DFT results

PBEsol gives Ba4CaTe5 (R-3m) a volume per atom of 40 Å³ per atom.
LAK gives Sc6Sn2C (Fm-3m) an E_form of -0.6 eV/atom.
ωB97X gives Ba4Se3Te (I4/mmm) a calculated VBM–CBM gap of 6.9 eV.
r²SCAN predicts that Sr3Ca3SnS8 (R-3m) has a total (electronic + ionic) dielectric constant of 10.
GAM gives Sr2Pd2Au2SiGe3 (C2) an E_form of -0.3 eV/atom.
r²SCAN predicts that Ti2PtPd (Cmmm) has a λe-ph of 0.611 and an electron MFP at 300 K of 3.519 nm.
HSE06 predicts that AgAl3P2Te2 (P-4m2) (constrained to the AgAl3As2Te2 lattice) has a calculated VBM–CBM gap of 1.4 eV.
LDA gives Ga3Al2As4Sb (R3m) a volume per atom of 23 Å³ per atom.
EV93 gives ScTaO4 (Pnc2) a reciprocal of the direction-averaged inverse hole effective mass of 2.706 m_0.
LDA predicts that Zn3CdSn8 (Pm-3m) has a volume per atom of 25 Å³ per atom.
r²SCAN predicts that AgCuCdGeSeS3 (P1) has a ρ_calc of 5.000 g/cm3, an average nearest-neighbor distance of 2.344 Å, a cell parameter a of 5.654 Å, a b-axis lattice constant of 5.697 Å, a lattice parameter c of 6.752 Å and an average nearest-neighbor distance around Se (CN = 4) of 2.535 Å.
PET-OMAD-S (machine-learned potential) gives CsAlSe3 (Cc) (+1.6% equibiaxial strain in (001)) a lowest optical phonon frequency at Γ (imaginary shown as negative) of 22.88 cm⁻¹.
RPA@r2SCAN predicts that HfAl2 (P6/mmm) (remark: doubtful: it includes the strain energy of another functional's geometry) has an E_form of -0.3 eV/atom.
optB88-vdW predicts that CsLaTe2 (R-3m) has an E_form of -1.6 eV/atom.
r2SCAN+D4 predicts that BeCu2SiS4 (I-42m) has a lowest optical phonon frequency at Γ (imaginary shown as negative) of 111.2 cm⁻¹, a mean electronic dielectric constant ε∞ of 6.613 and a n∞ (orientational average) of 2.571.
PBEsol gives BaSnO3 (C2/m) a volume per atom of 16 Å³ per atom. Experimentally, BaSnO3 (Pm-3m) has a volume of 13.87 Å³/atom (diffraction).
HISS gives CuAgB2S2Se2 (C2) (+1.6% equibiaxial strain in (010)) a calculated lowest direct band-gap energy E_dir of 3.181 eV.
MACE-MPA-0 (machine-learned potential) gives Zr2N (P-3m1) a lowest optical phonon frequency at Γ (imaginary shown as negative) of 129.2 cm⁻¹.
rVV10 predicts that BiSbSTe2 (Cm) (remark: doubtful: the gap is so narrow that the bands may be inverted) has an effective mass of electrons of 0.16 m_0.
DD-RSH-CAM gives Zn2SSe (R3m) (+1% equibiaxial strain in (0001)) a calculated VBM–CBM gap of 3.0 eV.
PBEsol gives ZrCuPdAl (F-43m) (constrained to the ZrIrPdAl lattice) a density of states N(E) averaged over approximately EF ± 0.2 eV of 0.415 states/eV per atom, an average Fermi velocity of 4.398 10⁵ m/s, a direction-averaged ωp of 3.720 eV and a product of resistivity and electron mean free path, averaged over directions of 17.23 10⁻¹⁶ Ω m².
PET-OMat-S (machine-learned potential) predicts that InSc2N3 (I-4m2) has a lowest optical phonon frequency at Γ (imaginary shown as negative) of 124.3 cm⁻¹, an orientation-averaged phonon thermal conductivity at 300 K of 42.01 W/mK, a lattice contribution to the thermal conductivity normal to the c axis at 300 K of 52.15 W/mK and an average lattice thermal conductivity of the isotopically pure crystal at 300 K of 42.12 W/mK.
HSE06+D3(BJ) predicts that SbI3Br2Cl6 (P-1) has a calculated lowest direct band-gap energy E_dir of 2.214 eV.
PBEsol gives TaZnNi (P6_3/mmc) a volume per atom of 14 Å³ per atom.